Relaxed structures from a DFT study of rutile GeO2 (P42/mnm) with Zr on 6.25% of the Ge sites (2.2×10²¹ cm⁻³); periodic array of neutral dopants, at the undoped r2SCAN lattice

They can include metastable forms, forms that only their symmetry keeps from distorting, and reference structures, such as a clean host or a free molecule. Many lattices were held, and may come from another functional.

A doped cell (Ge15ZrO32), relaxed in r2SCAN on the undoped crystal's lattice:
{"group": "Fmmm", "cell": {"a": 11.48, "b": 12.478, "c": 12.478}, "sites": [["Ge", "4b", 0, 0, 0.5], ["Ge", "8c", 0, 0.25, 0.25], ["Ge", "8f", 0.25, 0.25, 0.25], ["Ge", "8g", 0.2455, 0, 0.5], ["Ge", "16n", 0.1266, 0, 0.2514], ["Ge", "16o", 0.1255, 0.245, 0.5], ["O", "8h", 0, 0.1481, 0.5], ["O", "8h", 0, 0.1633, 0], ["O", "16k", 0.25, 0.0985, 0.25], ["O", "16m", 0, 0.0965, 0.2464], ["O", "16n", 0.1233, 0, 0.4024], ["O", "16n", 0.1376, 0, 0.1019], ["O", "16o", 0.2489, 0.1529, 0], ["O", "32p", 0.1248, 0.2481, 0.3472], ["Zr", "4a", 0, 0, 0]]}
